Calculated properties

Calculations on Zr<sub>4</sub>AgZn<sub>3</sub> (P4/mmm) with BLYP (remark: doubtful: it includes the strain energy of another functional's geometry) yield an E<sub>form</sub> of -0.21 eV atom⁻¹. Calculations on MgTiPtZn (F-43m) with PBEsol yield a V/N of 15.3 Å³ per atom. With r2SCAN+D3(BJ), we obtain for MgHe<sub>2</sub>TiF<sub>6</sub> (Fm-3m) (remark: without LO-TO splitting) a highest phonon wavenumber at q = 0 (without LO–TO splitting) of 679 cm-1. Calculations on Sc2ZrS4 (Cmmm) with PBEsol yield a Θ<sub>D</sub> (elastic) of 463.5 K. Calculations on Na5F4Br (I4/m) with PBEsol yield an elastic modulus C<sub>11</sub> of 70.44 GPa, an elastic modulus C<sub>12</sub> of 28.52 GPa, an elastic modulus C<sub>13</sub> of 15.16 GPa, an elastic modulus C<sub>33</sub> of 62.76 GPa, an elastic modulus C<sub>44</sub> of 0.08 GPa and a max. Γ phonon freq. (computed cell) of 345.1 cm-1. Calculations on RhAlCl<sub>6</sub> (C2) with mBEEF yield a calculated electronic band gap of 2.58 eV. Calculations on Si<sub>2</sub>Ge<sub>3</sub>C (Imm2) (+1% isotropic strain within the (001) plane) with GFN1-xTB (tight binding) yield a lowest Γ-point phonon frequency excluding acoustic modes (imaginary reported as negative) of 76.14 cm-1. With PBEsol, we obtain for AuNiSn (P4/nmm) a lowest Γ-point phonon frequency excluding acoustic modes (imaginary reported as negative) of 58.60 cm-1, a ρ<sub>ph</sub>(300 K) in the ab plane of 15.28 uOhm cm, a ρ<sub>c</sub> (phonon-limited, 300 K) of 15.23 uOhm cm, an EPC constant λ of 0.407 and an electronic mean free path ℓ at 300 K of 6.640 nm. With r2SCAN, we obtain for LiFeBr4 (Cmmm) (remark: doubtful: it relaxed to a cell whose proportions differ from the given one's by over 8%) a CBM effective mass of 3.53 mₑ. Calculations on Ba<sub>3</sub>GeO (Pm-3m) with B3PW91 yield a calculated electronic band gap of 0.00 eV. When Ba3GeO (Pnma) is measured, the optical gap is 0.58 eV (at an unstated temperature, by diffuse reflectance, on a polycrystal). With r2SCAN, we obtain for CaZn4Se4Te (Imm2) (+4.5% shear strain between [100] and [010]) an average distance from each atom to its closest neighbor of 2.530 angstrom, a minimum first-shell coordination distance d<sub>min</sub> of Ca of 2.798 angstrom and a distance from calcium to the furthest atom in its first coordination sphere of 2.800 angstrom. Calculations on Ti3NiPd2Ge3 (Amm2) with PET-OMat-S (machine-learned potential) yield an E<sub>form</sub> of -0.66 eV atom⁻¹.